DFT results

Crystal; Space group; experimental value; Method; Elastic constant C33 [GPa]; Elastic constant C44 [GPa]; Elastic constant C66 [GPa]
Ca3Al2Si3O12; Ia-3d; C44 = 104.6 GPa (grossular, garnet, single crystal, 298 K, 99 mol% grossular); vdW-DF2; 284; 94.0; 94.0
Li2O; Fm-3m; C44 = 59 GPa (300 K, inelastic neutron scattering); vdW-DF2; 204; 56.8; 56.8
BaSO4; Pnma; -; PBE0; 101; 4.1; 19.7
orthorhombic cobalt monophosphide; -; -; rVV10; 294; 105; 103